According to r2SCAN meta-GGA, a nitrogen-on-oxygen substitution (site 6 of 6) in ordered W0.5Mo0.5O3 (P2_1/m) (8.33% N) has a net spin moment of the cell of 1 μB and a largest spin moment on one atom of 0.616 μB.

Measurements on CdO (Fm-3m) find a volume of 12.95 Å³/atom (diffraction). At the AM05 level, zinc-blende cadmium oxide shows a volume of 16 Å³ per atom.

At the PBE+D3(BJ) level, a sheet of La2C2IBr (Cm) (1 layer) (remark: doubtful) shows a work function of 4.6 eV.

According to DFT (PBE), a NbGeSb(100) slab (P4/nmm) (9.2 Å film) has a density of states within about 0.2 eV of the Fermi level of 0.657 states/eV per atom.

According to HSE06@PBE, a (11-20)-oriented film of lanthanum lutetium oxide (LaLuO3) (about 8 Å thick (on the ordered crystal's own axes), with Y for the outermost La) has a calculated band gap of 4.2 eV.

At the DFT-LDA level, a neutral Te vacancy (next to 1 Bi and 2 Sb) in a sheet of BiSbTe3 (20-atom cell) (remark: doubtful) shows an ionization potential of 4.9 eV.

At the PBE+rVV10L level, a 2D sheet of NbSSe (P6_3mc) (2 layers) (remark: doubtful) shows a work function of 5.7 eV.

At the r2SCAN meta-GGA level, Ga5AlP3As3 (Pm) shows a lattice constant a of 6.814 Å, a lattice constant b of 3.933 Å and a lattice constant c of 9.626 Å.

At the DFT-LDA level, InAl (Pm) (remark: doubtful: it includes the strain energy of another functional's geometry) shows an energy of formation of 0.1 eV per atom.

At the PBE+D3 level, gallane (GaH3) (Fd-3m) shows an energy of formation of 0.2 eV per atom.

According to DFT (PBEsol), the (110) surface of α-Sn (Fd-3m) (11.6 Å film, hydrogen-capped) has a distance between the film's outermost nuclei other than H of 9.128 Å and a shortest distance between two atoms other than H of 2.805 Å.

In experiments on Cs2O (R-3m), the smallest direct gap is 2.2 eV (powder, 4.2 K, optical absorption). According to r2SCAN meta-GGA, anti-CdCl2-type cesium oxide has a calculated smallest direct gap of 1.831 eV.

According to DFT (PBE), ordered Mg0.25Cd0.25Zn0.5O (P3m1) has a calculated widest gap near the Fermi level of 0.326 eV and a calculated gap between filled and empty levels of 0.326 eV.

According to r²SCAN+rVV10, an oxygen-on-nitrogen substitution in rhenium nitride tetrachloride (ReNCl4) (I4) (1 in 4) has a lattice constant a of 8.235 Å, a lattice constant c of 3.987 Å, a mean distance from the doped site to its nearest neighbour of 1.707 Å and a change in volume per atom of 0.499 %.

At the PBE+D3 level, an ordered In0.2Ga0.8Sb(11-20) slab (R3m) (8.8 Å film) (remark: doubtful: it includes the strain energy of another functional's geometry) shows a surface energy of 0.5 J/m².

At the r2SCAN meta-GGA level, the (010) surface of Al3InP2Sb2 (Cm) (8.4 Å film) shows an ionization potential of 5.4 eV.